{"formula": "orthorhombic YSc2N3", "sg": "Immm", "case": "+0.5% [100] uniaxial strain", "xc": "DFT-r2SCAN", "mean atomic volume [Å³/atom]": 12.6}
{"formula": "rhombohedral ordered Mg0.5Hg0.5Se0.5Te0.5", "sg": "R3m", "xc": "SevenNet-0 (machine-learned potential)", "mean atomic volume [Å³/atom]": 31.8}
{"formula": "hexagonal BaAuBi", "sg": "P63/mmc", "case": "at p = 1 GPa", "xc": "WC", "mean atomic volume [Å³/atom]": 30.6, "lab value": "BaAuBi (P63/mmc) at ambient pressure: volume = 31.84 Å³/atom (diffraction)"}
{"formula": "cubic AuIn", "sg": "Pm-3m", "xc": "DFT-PBE", "mean atomic volume [Å³/atom]": 21.6}